DFT results

formula  symmetry  system  theory  remark  result  lab value
SbPO4  P21/m  Sn substituting for P, 1 in 4  vdW-DF2  doubtful  total magnetization of the cell 0.111 μ_B; largest atomic spin magnetic moment 0.031 μ_B  -
Ag2GeS3(100)  Cmc21  5.8 Å film  DFT-LDA  doubtful: it includes the strain energy of another functional's geometry  surface energy γ 0.3 J/m2  -
ordered Sc0.5In0.5N(110)  P4/mmm  9.1 Å film  DFT (PBE)  doubtful: the gap is so narrow that the bands may be crossed or inverted  theoretical direct band gap 0.656 eV  -
NbMo2  -  film with its surfaces parallel to the (10-10) planes, about 12 Å thick ({211} on the underlying cubic axes), with Ta for the outermost Mo  DFT-LDA  -  electronic density of states near the Fermi level (within about 0.2 eV) 0.909 states/eV per atom  -
ordered SnS0.25Se1.75  Pm  -  r²SCAN+D3(BJ)-ATM  doubtful: the k-points may have missed a band edge, or a crossing of bands  theoretical band gap Eg 1.0 eV  -
MgFeF4(100)  Cmmm  10.0 Å film  DFT (PBEsol)  -  electron work function 5.3 eV  -
K2LiP  Cmcm  -  HSE06 hybrid DFT  -  theoretical band gap Eg 1.5 eV  -
orthorhombic tridymite (SiO2)  C2221  -  Vashishta (force field)  -  volume 14 Å³ per atom  volume 15.08 Å³/atom (diffraction)
Hf3TiO8  Immm  (010) surface, 10.0 Å film  DFT (PBEsol)  -  E_vac − E_CBM 5.2 eV  -
HfVSe4  C2/m  two-dimensional structure, 1 layer  rev-vdW-DF2  -  electron work function 5.6 eV  -
InAlSbP  Cm  -  PET-OMat-S+D3(BJ) (machine-learned potential)  -  ΔHf -0.2 eV atom⁻¹  -
CaBi2  Cmcm  (001) surface, 9.1 Å film  revPBE+D3(BJ)  -  electron work function 3.4 eV  -
ordered PtSe0.25S1.75  P3m1  two-dimensional structure, 2 layers  HSE03  -  theoretical band gap Eg 1.1 eV  -
LuF3  P-3m1  -  HSE06@PBE  -  theoretical direct band gap 10.14 eV  -
Zr2CS MAX phase  P63/mmc  P_S, 1 in 8  DFT-LDA  -  electronic density of states near the Fermi level (within about 0.4 eV) 0.223 states/eV per atom  -
HfPt2SSe5  Cm  -  HSE06@PBE  -  theoretical direct band gap 1.240 eV  -
K2MgH2F2(001)  I4/mmm  19.9 Å film  DFT (PBE)  -  theoretical band gap Eg 3.5 eV  -
K3Na3B2S6  P-1  B_S⁰ (site 1 of 3), 28-atom cell  DFT (PBEsol)  -  average outward displacement of the defect's nearest neighbors 0.226 Å; maximum host-atom displacement Δr_max 0.855 Å  -
WMo2C3  P-6m2  V_W⁰, 24-atom cell, from the pure elements  optB88-vdW  doubtful: it includes the strain energy of another functional's geometry  formation energy E_f 5.8 eV  -
Si2N2O  Cmc21  (010) surface, 5.5 Å film  HSE06 hybrid DFT  -  theoretical band gap Eg 4.0 eV  -
HfGeTe4(110)  Cmc21  3.8 Å film  PBE0@PBE  -  VBM depth below vacuum 5.8 eV  -
ZrAs2  Pnma  -  DFT (PBEsol)  -  ΔHf -0.9 eV atom⁻¹  -
PdTa2S3Se3  Cm  V_S⁰ (site 3 of 3), 27-atom cell  r²SCAN+D3(BJ)  -  electronic density of states near the Fermi level (within about 0.4 eV) 0.169 states/eV per atom  -
Hf3Ge3N8  Imm2  C_N (next to 2 Ge and 2 Hf), 1 in 16  r2SCAN meta-GGA  -  lattice parameter a 5.984 Å; b lattice parameter 6.252 Å; cell parameter along the c axis 9.088 Å; average distance from the impurity site to the 4 nearest atoms 2.156 Å; change in average atomic volume 1.347 %  -